Calculated properties

ordered ZnGe0.5Si0.5N2 (Pc, #7) was studied in DFT (PBE), where its a equals 5.161 Å, its lattice parameter b equals 5.395 Å, its length of lattice vector c equals 8.212 Å, its D_calc equals 5.359 g/cm^3, its mean nearest-neighbour (NN) spacing equals 1.846 Å and its lattice parameter β (conventional cell) equals 128.8 deg.
AgBiO2 (R-3m, #166) was studied in DFT (PBE), where its a equals 3.698 Å, its D_calc equals 7.641 g/cm^3, its mean nearest-neighbour (NN) spacing equals 2.159 Å and its average distance between Bi and its 6 nearest neighbours equals 2.414 Å.
Within DFT (PBE), a Pb-for-Ga substitution (site 1 of 3) in InGa3Al2As6 (P3m1, #156) (1 in 12) is found to have an a of 4.151 Å, a length of lattice vector c of 20.26 Å, a mean dopant-site bond length (CN = 4) of 2.754 Å and a relative change in mean atomic volume of 1.997 %.
Within DFT (PBE), Ge (P43212) is found to have an a of 6.013 Å and a length of lattice vector c of 7.171 Å. As measured, it has a = 5.93, c = 6.98 Å (γ-Ge, tetragonal, decompressed from β-Ge).
trigonal SbI3 was studied in r2SCAN+D3(BJ), where its a equals 7.446 Å and its length of lattice vector c equals 20.81 Å. Experiment gives it a = 7.485, c = 20.93 Å (trigonal (red), AsI3 type, 298 K, X-ray powder diffraction).
HfZrO4 (P-4m2) was studied in DFT (PBE), where its a equals 3.608 Å and its length of lattice vector c equals 5.267 Å.
Within DFT (PBEsol), a Pb-for-Sb substitution in trigonal Cs3Sb2Cl9 (P321, #150) (1 in 4) is found to have an a of 7.529 Å, a length of lattice vector c of 9.224 Å, a mean dopant-site bond length (CN = 6) of 2.751 Å and a relative change in mean atomic volume of 0.153 %.
Within rev-vdW-DF2, ordered GeS0.5Te0.5 (R3m, #160) is found to have an a of 4.017 Å and a length of lattice vector c of 20.48 Å.
A C-for-N substitution (next to 2 Hf and 4 Zr) in ordered Hf0.5Zr0.5N (C2/m, #12) (25% C) was studied in DFT (r2SCAN), where its a equals 10.73 Å, its lattice parameter b equals 3.237 Å, its length of lattice vector c equals 5.630 Å, its mean dopant-site bond length (CN = 6) equals 2.274 Å and its relative change in mean atomic volume equals 2.167 %.
Within PBE+D3(BJ), BiSbSeTe2 (R3m, #160) is found to have an a of 4.244 Å, a length of lattice vector c of 29.39 Å, a D_calc of 7.227 g/cm^3, a mean nearest-neighbour (NN) spacing of 3.017 Å and an average interlayer distance d of 9.796 Å.
Within DFT (PBEsol), TaNbO5 (Pm, #6) (under +1% of biaxial strain in the (001) plane (on the ordered crystal's own axes)) is found to have an a of 3.879 Å, a lattice parameter b of 3.894 Å and a length of lattice vector c of 6.751 Å.
A S-for-Cl substitution in rock-salt LiCl (Fm-3m, #225) (1 in 27) was studied in DFT (PBEsol), where its a equals 5.076 Å, its mean dopant-site bond length (CN = 6) equals 2.550 Å and its relative change in mean atomic volume equals 0.196 %.
Pd substituting for Zr in ZrO2 (Pnma) (1 in 8) was studied in DFT (PBE), where its a equals 6.328 Å, its lattice parameter b equals 3.993 Å, its length of lattice vector c equals 9.821 Å, its mean dopant-site bond length (CN = 5) equals 1.982 Å and its relative change in mean atomic volume equals -3.883 %.
Within PBE+D3(BJ), a N-for-S substitution in 1T-TiS2 (under +1.5% of biaxial strain in the (0001) plane, 1 in 18) is found to have an a of 3.412 Å, a length of lattice vector c of 5.429 Å, a mean dopant-site bond length (CN = 3) of 1.925 Å and a relative change in mean atomic volume of -0.996 %.
Within DFT (PBEsol), Fe3Cu3Al2 (R-3m, #166) is found to have an a of 4.070 Å and a length of lattice vector c of 19.77 Å.
An In-for-Ge substitution (next to 2 S and 4 Se) in a sheet of GeSSe (1 in 16) was studied in DFT (PBE), where its a equals 3.528 Å, its lattice parameter b equals 6.172 Å, its vertical distance between the top and bottom atoms equals 3.217 Å, its mean dopant-site bond length (CN = 6) equals 2.681 Å and its relative change in area per atom equals 0.543 %.
Within rev-vdW-DF2, CuSn3O4 (P4mm, #99) is found to have an a of 3.847 Å and a length of lattice vector c of 9.006 Å.
In2TeP (R-3m) was studied in DFT (r2SCAN), where its a equals 4.102 Å and its length of lattice vector c equals 20.52 Å.
Within DFT (PBE), Si2GeO6 (C2) is found to have an a of 8.803 Å, a lattice parameter b of 4.998 Å and a length of lattice vector c of 5.572 Å.
Within DFT (r2SCAN), CaPd2As2 (I4/mmm, #139) is found to have an a of 4.302 Å, a length of lattice vector c of 10.25 Å, a D_calc of 7.053 g/cm^3, a mean nearest-neighbour (NN) spacing of 2.650 Å and a shortest interatomic distance of 2.455 Å. In the lab, it shows a = 4.299, c = 10.102 Å.
antifluorite Li2Te (Fm-3m, #225) was studied in DFT (PBE), where its a equals 6.522 Å, its D_calc equals 3.388 g/cm^3, its mean nearest-neighbour (NN) spacing equals 2.824 Å and its shortest interatomic distance equals 2.824 Å. Experiment gives it a = 6.517 Å and a density of 3.39 g/cm³ (fluorite, X-ray).
Ge substituting for As in GaAs (Cmc21) (under +1% of biaxial strain in the (10-10) plane, 1 in 16) was studied in DFT (PBEsol), where its a equals 4.028 Å, its lattice parameter b equals 6.844 Å, its length of lattice vector c equals 6.640 Å, its mean dopant-site bond length (CN = 4) equals 2.422 Å and its relative change in mean atomic volume equals -0.363 %.
Within DFT (r2SCAN), a Ga-for-Si substitution (site 2 of 2) in ordered Ge0.5Si2.5N4 (I-4, #82) (1 in 20) is found to have an a of 6.502 Å, a length of lattice vector c of 6.572 Å, a mean dopant-site bond length (CN = 4) of 1.916 Å and a relative change in mean atomic volume of 1.027 %.
Within DFT-LDA, θ-Al2Cu (I4/mcm) is found to have an a of 5.952 Å, a length of lattice vector c of 4.744 Å, a D_calc of 4.645 g/cm^3, a mean nearest-neighbour (NN) spacing of 2.480 Å and a shortest interatomic distance of 2.372 Å. Experimentally, it has a = 6.063, c = 4.872 Å (CuAl2 type (tI12)) and a density of 4.36 g/cm³ (θ).
Sn substituting for In (next to 4 Sb) in In2Al2PSb3 (Pmm2) (12.5% Sn) was studied in DFT (PBEsol), where its a equals 4.408 Å, its lattice parameter b equals 8.668 Å, its length of lattice vector c equals 6.173 Å, its mean dopant-site bond length (CN = 4) equals 2.824 Å and its relative change in mean atomic volume equals 0.681 %.
A vanadium-for-Ti substitution in SrTiO3 (Pm, #6) (1 in 6) was studied in DFT (PBEsol), where its a equals 3.875 Å, its lattice parameter b equals 3.879 Å, its length of lattice vector c equals 3.881 Å, its mean dopant-site bond length (CN = 6) equals 1.905 Å and its relative change in mean atomic volume equals -1.129 %.
Within DFT (PBEsol), GaSb-I is found to have an a of 6.111 Å, a D_calc of 5.573 g/cm^3, a mean nearest-neighbour (NN) spacing of 2.646 Å and a shortest interatomic distance of 2.646 Å. When it is measured, a = 6.12 Å (zincblende, 293 K) and the density is 5.61 g/cm³ (cubic).
Within DFT (PBE), a S-for-As substitution in wurtzite BAs (under -2% of biaxial strain in the (0001) plane, 1 in 18) is found to have an a of 3.321 Å, a length of lattice vector c of 5.583 Å, a mean dopant-site bond length (CN = 4) of 1.998 Å and a relative change in mean atomic volume of -0.716 %.
Mg3B2S6 (Pnnm, #58) was studied in DFT (PBE), where its a equals 5.652 Å, its lattice parameter b equals 6.823 Å and its length of lattice vector c equals 10.61 Å.
An Y-for-Lu substitution in LuScB2S6 (R-3, #148) (1 in 4) was studied in DFT (r2SCAN), where its a equals 6.042 Å, its length of lattice vector c equals 19.19 Å, its mean dopant-site bond length (CN = 6) equals 2.744 Å and its relative change in mean atomic volume equals 0.670 %.
Within DFT (PBEsol), a Mn-for-Zn substitution in wurtzite ZnTe (1 in 18) is found to have an a of 4.289 Å, a length of lattice vector c of 7.055 Å, a mean dopant-site bond length (CN = 4) of 2.662 Å and a relative change in mean atomic volume of 0.408 %.
Within DFT (PBE), Ge substituting for Si in PbSiC2 (P-4m2) (1 in 8) is found to have an a of 3.398 Å, a length of lattice vector c of 4.930 Å, a mean dopant-site bond length (CN = 4) of 2.042 Å and a relative change in mean atomic volume of 0.998 %.